Computed values

compound & symmetry & system & functional & volume [Å³/atom] & observed \\
\hline
CrRuTe & Cmcm, No. 63 & at p = 4 GPa & vdW-DF3-opt1 & 18.4 & - \\
CaF2 & P63/mmc & at 8 GPa & DFT-r2SCAN & 11.0 & CaF2 (Fm-3m) at ambient pressure: volume = 13.59 Å³/atom (298 K, diffraction) \\
Zr5TaGe4 & P4/m & -2% biaxial strain in the (001) plane & DFT-PBEsol & 18.0 & - \\
Ca7In3O2 & Cmmm & at 0.5 GPa & MACE-MPA-0 (machine-learned potential) & 24.1 & - \\
CaNb$_2$In$_4$ & I4/mmm, No. 139 & - & DFT-HSE06 & 22.2 & - \\
barium fluoride & P4/nmm, No. 129 & -1% strain applied along the [110] axis & DFT-HSE06 & 18.3 & unstrained BaF2 (Fm-3m): volume = 19.86 Å³/atom (diffraction) \\
SnTiH$_6$ & Fm$\bar{3}$m, No. 225 & - & rSCAN & 12.9 & - \\
Ga$_4$B$_2$As$_5$Sb & P3m1, No. 156 & - & DFT-r2SCAN & 20.7 & - \\